Crystal, Symmetry, System, measured, Functional, Remark, Result
AlBN2, P3m1, at 8 GPa, -, DFT (PBE), -, direction-averaged hole mass mh (harmonic mean) 0.870 mₑ
gamma-TiCu, -, +1% isotropic strain within the (100) plane, -, PET-OMat-S (machine-learned potential), -, total energy per atom referenced to zero strain 1.361 meV atom⁻¹; avg. in-plane stress (+ = tension) 1.436 GPa
marcasite-type RuAs2, "Pnnm, No. 58", +1.6% isotropic strain within the (001) plane, unstrained RuAs2 (Pnnm): volume = 16.61 Å³/atom (diffraction), MS2, -, volume 17 Å3/atom
SnSi5C6, "R3, No. 146", +1.6% isotropic strain within the (0001) plane, -, GFN1-xTB (tight binding), -, direction-averaged hole mass mh (harmonic mean) 0.931 mₑ; total energy per atom referenced to zero strain 8.246 meV atom⁻¹; avg. in-plane stress (+ = tension) 6.948 GPa
2H-WSe2, -, external pressure of 1.5 GPa, WSe2 (P63/mmc) at ambient pressure: highest zone-centre phonon = 310 cm⁻¹ (resonant Raman scattering), PBE+D3(BJ), without LO-TO splitting, highest Γ-point phonon frequency 309 cm^-1
HgZnSTe, "P3m1, No. 156", -, -, PBE+D3(BJ), -, ΔEf -0.3 eV per atom
Hf3Al3C5, "P6_3/mmc, No. 194", +2% isotropic strain within the (0001) plane, -, optB88-vdW, -, density of states within about 0.4 eV of the Fermi energy 0.088 states/eV per atom
MgPbS2, P4/mmm, -, -, HSE06 hybrid DFT, doubtful: the gap is so narrow that the bands may be crossed or inverted, calculated minimum direct energy gap 0.570 eV
AlN, Fm-3m, -, "AlN (P63mc): shear modulus = 127 GPa (typical polycrystalline ceramic, density 3.23 g/cm3), Young's modulus = 308 GPa (ceramic, 298 K, dense), Poisson's ratio = 0.25 (ceramic, hot-pressed), longitudinal speed of sound = 10.4 km/s", DFT (PBEsol), -, Voigt–Reuss–Hill shear modulus 228.1 GPa; modulus of elasticity (Hill average) 530.9 GPa; total energy per atom referenced to the zinc-blende (B3) structure 80.26 meV atom⁻¹; Poisson's ratio (Hill) 0.164; longitudinal wave velocity of the polycrystalline aggregate 11.74 km/s
PbZnSeTe, "R3m, No. 160", -, -, DFT (PBEsol), -, volume 25 Å3/atom
K2Br3, "R-3c, No. 167", -, -, DFT (PBE), -, volume 39 Å3/atom
ordered Hg0.5Zn0.5Te, "R3m, No. 160", "under biaxial strain of +3% in the (0001) plane, other dimensions fixed", -, rSCAN, -, calculated bandgap 0.3 eV